Cs2CaS2 in Ibam was studied in PET-OMat-S (machine-learned potential), where its highest phonon frequency at q = 0 for the cell used in the calculation equals 291.5 1/cm. LiAgZnBr₄ in I4̄, #82 was studied in r2SCAN meta-GGA, where its highest phonon frequency at q = 0 for the cell used in the calculation equals 296.1 1/cm and its E_mix (ref. Ag₂ZnBr₄ and Li₂ZnBr₄, both I4̄) equals 2.745 meV/atom. ordered BeZnTe₀.₅S₁.₅ in Pm, #6 was studied in r2SCAN meta-GGA, where its highest phonon frequency at q = 0 for the cell used in the calculation equals 567.0 1/cm and its E_mix (ref. BeZnTe₂ and BeZnS₂, both Pmn21) equals 51.14 meV/atom. Within HSE06+D3(BJ), YSeF in P6̄m2, #187 is found to have a highest phonon frequency at q = 0 for the cell used in the calculation of 382.6 1/cm. CuC₂N₂S₂ in P1̄, #2 was studied in r²SCAN+rVV10, where its highest phonon frequency at q = 0 for the cell used in the calculation equals 2163 1/cm and its highest spin moment of any atom equals 0.488 μB. As measured, it has an ordered moment of 0.3 μB (triclinic chain structure, for Cu, 1.4 K, powder neutron diffraction). Within PET-OMat-S (machine-learned potential), LiCu2Rh3S6 in R-3 is found to have a highest phonon frequency at q = 0 for the cell used in the calculation of 367.1 1/cm. ordered K₀.₅Li₀.₅CuSe in C2/m, #12 was studied in MACE-MPA-0 (machine-learned potential), where its highest phonon frequency at q = 0 for the cell used in the calculation equals 290.9 1/cm. Mg₃MnO₄ in Pm3̄m, #221 was studied in SevenNet-l3i5 (machine-learned potential), where its highest phonon frequency at q = 0 for the cell used in the calculation equals 698.3 1/cm. CaLaPdZn2 in C2 was studied in PET-OMAD-S (machine-learned potential), where its highest phonon frequency at q = 0 for the cell used in the calculation equals 227.4 1/cm and its E_mix (ref. Ca₂PdZn₂ and La₂PdZn₂, both Immm) equals 35.28 meV/atom. Within DFT (PBEsol), CsInO₂ in R3̄m, #166 is found to have a highest phonon frequency at q = 0 for the cell used in the calculation of 447.8 1/cm. Within r²SCAN+rVV10, FeF₄ in Cmmm, #65 (-0.75% uniaxial deformation along [100]) (remark: not the ground state) is found to have a highest phonon frequency at q = 0 for the cell used in the calculation of 794.9 1/cm, a highest spin moment of any atom of 3.190 μB, an energy difference ΔE with respect to the unstrained lattice of 0.099 meV/atom and a σ_uniaxial (tensile > 0) of -0.074 GPa. Na₂PbGeTe₂Se₂ in Fmm2, #42 was studied in PET-MAD-S 1.6 (machine-learned potential) (remark: doubtful: it relaxed to a cell whose proportions differ from the given one's by over 8%), where its highest phonon frequency at q = 0 for the cell used in the calculation equals 255.4 1/cm and its E_mix (ref. Na₂PbGeSe₄ and Na₂PbGeTe₄, both Cm) equals -1.193 meV/atom. Within PET-OMat-S (machine-learned potential), CaEuSn₄ in P2/m, #10 is found to have a highest phonon frequency at q = 0 for the cell used in the calculation of 160.2 1/cm and an E_mix (ref. CaSn₂ and EuSn₂, both P3̄m1) of 3.369 meV/atom. Within HSE06 hybrid DFT, AlInGa₄P₄Sb₂ in C2, #5 is found to have a highest phonon frequency at q = 0 for the cell used in the calculation of 406.7 1/cm and an E_mix (ref. InGa₂P₂Sb and AlGa₂P₂Sb, both Imm2) of -0.158 meV/atom. Within r²SCAN+D3(BJ)-ATM, SrAlSiO4F in C2/c is found to have a highest phonon frequency at q = 0 for the cell used in the calculation of 948.1 1/cm. In₂SSe₂ in Cc, #9 was studied in DFT (PBEsol), where its highest phonon frequency at q = 0 for the cell used in the calculation equals 335.1 1/cm. Within MACE-MPA-0 (machine-learned potential), PdPt₃Ag₂S₆ in C2/m, #12 is found to have a highest phonon frequency at q = 0 for the cell used in the calculation of 330.6 1/cm and an E_mix (ref. Pd₂AgS₃ and Pt₂AgS₃, both P3̄m1) of -8.061 meV/atom. Within SevenNet-l3i5 (machine-learned potential), KInI₂ in R3m, #160 is found to have a highest phonon frequency at q = 0 for the cell used in the calculation of 110.1 1/cm. Within HSE06 hybrid DFT, BaSrFeTaO₆ in F4̄3m, #216 (remark: not the ground state) is found to have a highest phonon frequency at q = 0 for the cell used in the calculation of 841.6 1/cm, a highest spin moment of any atom of 4.204 μB and an E_mix (ref. Ba₂FeTaO₆ and Sr₂FeTaO₆, both Fm3̄m) of 5.443 meV/atom. GaInB₃As₅ in Cm, #8 was studied in r2SCAN meta-GGA, where its highest phonon frequency at q = 0 for the cell used in the calculation equals 640.0 1/cm and its E_mix (ref. GaB₄As₅ and GaIn₄As₅, both Cm) equals 124.0 meV/atom. InSe in Pnnm, #58 was studied in DFT (PBEsol) (remark: doubtful: it relaxed to a cell whose proportions differ from the given one's by over 8%), where its highest phonon frequency at q = 0 for the cell used in the calculation equals 223.2 1/cm. Within r2SCAN meta-GGA, SnGe₆C in Cm, #8 is found to have a highest phonon frequency at q = 0 for the cell used in the calculation of 625.6 1/cm. Within SevenNet-0 (machine-learned potential), Be₄SeO₃ in P4̄3m, #215 is found to have a highest phonon frequency at q = 0 for the cell used in the calculation of 677.4 1/cm and an E_mix (ref. BeSe and BeO, both F4̄3m) of 536.8 meV/atom. Within HSE06+D3, Tl₄H₄TeSe₃ in P1, #1 (remark: doubtful: the cell may not be fully relaxed) is found to have a highest phonon frequency at q = 0 for the cell used in the calculation of 4294 1/cm.